Simulation summary

Sn₃Hg₃Rb₄F₁₈ (C2/m, no. 12) by r2SCAN+rVV10 with independent particles and HSE06's gap, at 589 nm => Δn at 589 nm (for hν < direct Eg) 0.395, n at 589 nm (for ħω < direct Eg) 1.77
Al₁₁W₂Ta₂ (C2/m, no. 12) by r²SCAN => total magnetic moment per atom 0.00 μB per atom
PtPaP (P6̄m2, no. 187) by GGA-PBE => enthalpy of formation -1.16 eV/atom
MgIn2Te4 (I-4) by r2SCAN with spin-orbit coupling => valence-band-edge Rashba constant calculated with r²SCAN 0.19 eV Å, valley splitting at the valence band maximum (r2SCAN) 0.000 meV
ZnAg₂P₂O₇ (P4₂/mnm, no. 136) by r²SCAN => atomic volume 13.1 Å3/atom; vs measured: volume 13.11 Å³/atom (diffraction)
β-InCl (Cmcm) by HSE => computed minimum direct band gap 2.37 eV
Re₁₂HgSr₆O₄₈ (P422, no. 89) by r²SCAN => total magnetic moment per atom 0.00 μB per atom
calcite-type ScBO₃ by r2SCAN+rVV10 => density 3.47 g/cm3, ΔE vs. competing phases -8 meV per atom, cohesive energy Ec 7.13 eV/atom; vs measured: density 3.45 g/cm³ (calcite type)